{"formula": "Sr2CaSnTe4", "sg": "P2/m", "case": "neutral strontium monovacancy (site 2 of 2), periodic cell with 32 atoms", "xc": "DFT (r2SCAN)", "mean outward shift of the defect site's first shell of neighbours [Å]": 0.056, "largest shift of a host atom [Å]": 0.144}
{"formula": "Mg3V2O8", "sg": "Cmce", "case": "Ge substituting for Mg (site 1 of 2), 1 in 6", "xc": "v2-sregTM", "theoretical widest gap near the Fermi level [eV]": 1.798, "theoretical gap between filled and empty levels [eV]": 1.455, "lab value": "undoped Mg3V2O8 (Cmce): optical gap = 3.85 eV (fundamental absorption boundary, optical absorption)"}
{"formula": "InGaP2", "sg": "P3m1", "xc": "DFT (r2SCAN)", "lattice constant a [Å]": 4.000, "lattice constant c [Å]": 6.621}
{"formula": "Heusler Co2FeSi", "case": "antimony atom occupying a cobalt lattice site, 1 of 16 replaced", "xc": "DFT-PBEsol", "substitution energy [eV]": 4.5}
{"formula": "V4InC2Sb", "sg": "P-6m2", "case": "tantalum atom occupying a vanadium lattice site (site 2 of 2), 1 of 16 replaced", "xc": "HSE12", "density of states within about 0.4 eV of the Fermi level [states/eV per atom]": 0.392}
{"formula": "Ti3InN", "sg": "Pm-3m", "case": "Sn substituting for Ti, 16.7% Sn", "xc": "DFT (r2SCAN)", "mean distance from the doped site to its 2 nearest neighbours [Å]": 2.776, "change in volume per atom [%]": 9.476}
{"formula": "LaZrTe3", "sg": "C2/m", "case": "(110) surface, 7.8 Å film", "xc": "DFT-PBEsol", "theoretical band gap [eV]": 0.0}
{"formula": "RhNi3Se8", "sg": "P-3m1", "xc": "PET-OMat-S (machine-learned potential)", "remark": "doubtful: it includes the strain energy of another functional's geometry", "formation energy [eV per atom]": -0.3}
{"formula": "Ba4PdCuZn2", "sg": "P-6m2", "case": "lithium atom occupying a zinc lattice site (next to 3 Pd), 1 of 8 replaced", "xc": "hybrid DFT (HSE06)", "substitution energy [eV]": 0.4}
{"formula": "Hf2Zn", "sg": "I4/mmm", "xc": "DFT-PBEsol", "density of states within about 0.2 eV of the Fermi level [states/eV per atom]": 0.746, "mean Fermi velocity [10⁵ m/s]": 3.886}
{"formula": "La4Si2Sb", "sg": "I-42d", "case": "copper atom occupying a silicon lattice site, 1 of 8 replaced", "xc": "TM", "remark": "doubtful: it includes the strain energy of another functional's geometry", "substitution energy [eV]": 2.0}
{"formula": "hexagonal indium nitride", "xc": "DFT (r2SCAN)", "theoretical gap between filled and empty levels [eV]": 0.075}
{"formula": "Mg3HgS4", "sg": "Cmmm", "case": "arsenic atom occupying a sulfur lattice site (next to 2 Hg and 4 Mg), 1 of 16 replaced", "xc": "hybrid DFT (HSE06)", "remark": "doubtful", "theoretical widest gap near the Fermi level [eV]": 0.568, "net spin moment of the cell [μB]": 0.500, "largest spin moment on one atom [μB]": 0.150}
{"formula": "PdAl3", "sg": "Pnma", "case": "neutral palladium monovacancy, 32-atom supercell, Pd-rich conditions", "xc": "MACE-MPA-0 (machine-learned potential)", "formation energy [eV]": 2.5}
{"formula": "orthorhombic potassium niobate", "xc": "PET-OMAD-S+D3(BJ) (machine-learned potential)", "volume [Å³ per atom]": 13, "lab value": "volume = 12.94 Å³/atom (diffraction)"}
{"formula": "InGaSe3", "sg": "Cmc21", "case": "freestanding sheet, layer number N = 1", "xc": "DFT (LDA)", "electron affinity [eV]": 4.9}
{"formula": "Ag3GaBi3S8", "sg": "R-3m", "case": "neutral gallium antisite on the sulfur site (5-fold site), 30-atom cell, μi = μi(pure element)", "xc": "r²SCAN+D3(BJ)-ATM", "remark": "doubtful: it includes the strain energy of another functional's geometry", "formation energy [eV]": 0.9}
{"formula": "LaMnSbO6", "sg": "P312", "case": "(11-20) surface plane, slab thickness = 7.7 Å", "xc": "vdW-DF-cx", "electron affinity [eV]": 4.6}
{"formula": "MnFe5Ni4", "sg": "P4/mmm", "xc": "MACE-MPA-0 (machine-learned potential)", "elastic constant C44 [GPa]": 112.2, "Poisson's ratio (Hill average)": 0.303}
{"formula": "CaCu2As2", "sg": "P-3m1", "case": "(11-20) surface plane, slab thickness = 8.0 Å", "xc": "TASK", "density of states within about 0.2 eV of the Fermi level [states/eV per atom]": 0.550}
{"formula": "Sc2Rh5B2Si", "sg": "P4/mbm", "case": "antimony atom occupying a silicon lattice site, 1 of 4 replaced", "xc": "hybrid DFT (HSE06)", "substitution energy [eV]": 1.0}
{"formula": "Si3C", "sg": "R3", "case": "boron atom occupying a carbon lattice site (site 3 of 3), 1 of 12 replaced", "xc": "DD-r²SCANH", "theoretical widest gap near the Fermi level [eV]": 0.616, "largest spin moment on one atom [μB]": 0.064}
{"formula": "Ti4Ga2Sn3Ge3", "sg": "Cm", "xc": "MACE-MPA-0 (machine-learned potential)", "formation energy [eV per atom]": -0.3}
{"formula": "IrAl3", "sg": "P42/mnm", "case": "(100) surface plane, slab thickness = 9.8 Å", "xc": "DFT (r2SCAN)", "surface energy [J/m²]": 2.0}